Formula & Space group & Method & Average volume per atom [Å³/atom] & experiment \\
\hline
Al4GaAsP4 & I-4, #82 & GFN1-xTB (tight binding) & 21.6 & - \\
AlIn3Ga2Se4S2 & Cm & PBE+D3(BJ) & 25.9 & - \\
SiC & C2 & PET-OMat-S (machine-learned potential) & 10.8 & SiC (R3m): volume = 10.33 Å³/atom (diffraction) \\
ilmenite-type MgSnO3 & R-3 & SevenNet-l3i5 (machine-learned potential) & 11.7 & - \\
TiHf2CN2 & P3m1, #156 & PBEsol & 11.0 & - \\
wurtzite AlN & P63mc & PET-MAD-S 1.6 (machine-learned potential) & 10.4 & volume = 10.43 Å³/atom (diffraction) \\
ordered ZnTe0.25Se0.75 & P-43m, #215 & PBE+U & 25.2 & - \\
Sr2HfSnO6 & I4/m & r2SCAN & 13.5 & - \\